Calculated properties

MnFe2Co2 [R-3m] | r2SCAN | V/N: 12 Å³/atom
FeMoO4Cl [P4/nmm] | r2SCAN+U | V/N: 17 Å³/atom [experimental value: volume 16.24 Å³/atom (diffraction)]
lanthanum iridium boride LaIr₃B₂ [P6/mmm, #191] | PBEsol | V/N: 14 Å³/atom [experimental value: volume 13.82 Å³/atom (diffraction)]
potassium nickel telluride KNi₂Te₂ [I4/mmm, #139] | r2SCAN | V/N: 24 Å³/atom
calcium chromium tantalum oxide Ca₂CrTaO₆ [P2₁/c, #14] | r2SCAN+U | V/N: 11 Å³/atom
cesium cobalt oxide CsCoO₂ [Pna2₁, #33] | r2SCAN+U | V/N: 18 Å³/atom
TiNb₄ intermetallic [I4/m, #87] | PBEsol | V/N: 17 Å³/atom
calcium manganese nitride CaMn₂N₂ [P3̄m1, #164] | r2SCAN+rVV10 | V/N: 12 Å³/atom
KLiMnS2 [I-4m2] | r2SCAN | V/N: 21 Å³/atom
cesium tin fluoride CsSnF₃ [Cmcm, #63] | rev-vdW-DF2 | V/N: 24 Å³/atom [experimental value: CsSnF3 (P21/c): volume 22.72 Å³/atom (296 K, diffraction)]
YHfO2N [P212121] | r2SCAN | V/N: 13 Å³/atom
actinium cadmium indium oxide AcCdInO₄ [P4/nmm, #129] | r2SCAN | V/N: 16 Å³/atom
(C₂H₁₀N₂)(Br₂)Br₂ [C2/c, #15] | HSE06+D3 | V/N: 13 Å³/atom
copper cobalt fluoride CuCoF₆ [C2/m, #12] | r2SCAN+U | V/N: 12 Å³/atom
copper chromium selenide CuCrSe₂ [R3m, #160] | r2SCAN+rVV10 | V/N: 19 Å³/atom [experimental value: volume 18.89 Å³/atom (diffraction)]
tungsten osmium boride WOsB [Fddd, #70], NM calculation | r2SCAN | V/N: 12 Å³/atom
sodium silver bismuth oxide Na₂AgBiO₄ [P2/c, #13] | r2SCAN | V/N: 13 Å³/atom
sodium silver tantalum telluride NaAg₂TaTe₄ [P4̄2m, #111] | r2SCAN+rVV10 | V/N: 38 Å³/atom
lithium chromium fluoride LiCrF₄ [P3, #143] | r2SCAN+U | V/N: 10 Å³/atom
strontium cadmium bismuth hydride SrCdBiH [P3m1, #156] | r2SCAN | V/N: 25 Å³/atom
SrCuTeO₄ [Cc, #9] | r2SCAN+rVV10 | V/N: 15 Å³/atom
ordered MnSe₀.₂₅S₀.₇₅ [Imm2, #44] | r2SCAN | V/N: 18 Å³/atom
Ni₃In₄Ga intermetallic [R3̄m, #166] | r2SCAN | V/N: 17 Å³/atom
MnWI5 [Cmme] | r2SCAN+U+rVV10 | V/N: 40 Å³/atom